First-principles data

SiO2, (110) film, about 12 Å thick, with S for the outermost O
functional: PBE+D3(BJ)
electron affinity χ: 4.03 eV

β-InSe (space group P63/mmc), sheet, 1 layer
functional: r2SCAN+D3(BJ)
electron affinity χ: 4.20 eV
measured: InSe (layered, R3m): electron affinity = 4.45 eV (few layers)

ZnTe, (10-10) film, about 11 Å thick, with S for the outermost Te
functional: PBE
ionization potential (IP): 5.39 eV

As2Ni2Sr(101) (space group I4/mmm), film 3.9 angstroms in thickness
functional: PBE
average nearest-neighbor distance: 2.433 Å
extent of the slab's atomic coordinates along the surface normal: 2.909 Å
shortest interatomic distance: 2.296 Å

SbSe4V (space group P2/m), 2D form, 1L
functional: PBE+D3(BJ)
cleavage energy: 0.50 J m⁻²

IrAl (space group P3m1), neutral Ir vacancy (site 1 of 4), under -3% of biaxial strain in the (0001) plane, 32-atom cell, Ir-rich
functional: r2SCAN
formation energy E_f: 1.27 eV

B2 cobalt aluminide(110) (space group Pm-3m), film 10.0 angstroms in thickness
functional: LDA
work function Φ: 5.11 eV

Al3As5In3P (space group P3m1), neutral arsenic on the indium site (As_{In}) (site 3 of 3), simulation box of 36 atoms
functional: HSE06
calculated widest gap in the density of states around E_F: 1.040 eV
calculated highest occupied to lowest unoccupied eigenvalue gap: 1.040 eV